With r2SCAN+rVV10, we obtain for RuO4 [C2/c] (at 6 GPa) a calculated E_g of 2.28 eV.
With HSE06, we obtain for ordered In0.75Al0.25N [P3m1, No. 156] (on the lattice of Ga3AlN4) a calculated E_g of 1.94 eV.
With PBE, we obtain for a sheet of SnO (+1% biaxial strain in its plane) a calculated E_g of 2.90 eV.
Calculations on cubic perovskite barium lithium hydride with PBE+D3 yield a calculated E_g of 2.36 eV.
With HSE06@PBE, we obtain for Hf2BiKO6 [Amm2, No. 38] (started as Cm) a calculated E_g of 5.10 eV.
With PBEsol, we obtain for InSc2Y3N6 [P2/m, No. 10] (+0.75% uniaxial strain along [100]) a calculated E_g of 0.51 eV.
With PBEsol, we obtain for Sn4Ge2Se3Te3 [P2/m, No. 10] (at 8 GPa) a calculated E_g of 0.00 eV.
With r2SCAN, we obtain for ZrCe3O8 [P4/mmm, No. 123] (started as P-4m2) a calculated E_g of 2.28 eV.
With HSE06@PBE, we obtain for SiGe [Cm] (-2% biaxial strain in the (010) plane) a calculated E_g of 0.72 eV. When Si0.5Ge0.5 (alloy, amorphous) is measured, the optical gap is 1.43 eV (film, hydrogenated a-Si,Ge:H, about 50 at.% Ge, magnetron sputtered, Tauc plot).
With GLLB-SC, we obtain for SrPbAsBr [Pmm2] (at 1.5 GPa) a calculated E_g of 1.20 eV.
Calculations on a 2D slab of BiSbSe3 (+1.2% biaxial strain in its plane) with PBE0@PBE yield a calculated E_g of 1.51 eV.
Calculations on ordered Sn0.5Ge0.5Se0.25Te0.75 [Pm, No. 6] (-2.25% uniaxial strain along [100], other dimensions held) with rSCAN yield a calculated E_g of 0.15 eV.
With GW (G0W0@LDA), we obtain for CaTiO3 (calcium titanium trioxide) [P4mm, No. 99] a calculated E_g of 4.16 eV. In the lab, CaTiO3 (perovskite) shows a band gap of 3.5 eV (approximate value).
Calculations on Ca2Cr2O5 [Pbam] (-1% biaxial strain in the (001) plane) with HSE06 (remark: not the ground state) yield a calculated E_g of 1.79 eV.
Calculations on ordered NaTa0.5Nb0.5O3 [P4/m, No. 83] with HSE06@PBE yield a calculated E_g of 3.77 eV.
Calculations on CrVO4 (chromium(III) vanadate) [P-421m, No. 113] (+1.2% biaxial strain in the (100) plane) with PBEsol+U yield a calculated E_g of 0.51 eV. As measured, CrVO4 (Cmcm) has an optical gap of 2.62 eV (from a Tauc plot for direct transitions, at room temperature, by optical absorption, on a pressed polycrystalline pellet).